DFT results

Formula & Symmetry & System & lab value & Functional & Result \\
\hline
fluorite TiO2 & Fm-3m & - & TiO2 (P42/mnm): volume = 10.39 Å³/atom (300 K, diffraction) & optB88-vdW & volume 9.4 Å3/atom \\
glaserite-type K3YV2O8 & - & - & - & PBE+U & largest local spin magnetic moment μ_spin 0.000 μ_B \\
rhombohedral PbTiS3 & R3m, no. 160 & +3% uniaxial strain along [11-20] & - & rev-vdW-DF2 & E_strained − E_unstrained 4.564 meV/atom; axial stress under uniaxial loading (tensile positive) 2.231 GPa \\
rhombohedral Al2TeSe & R3m, no. 160 & - & - & PET-OMat-S+D3(BJ) (machine-learned potential) & elastic constant C44 5.72 GPa; polycrystalline Poisson's ratio ν (Hill average) 0.290 \\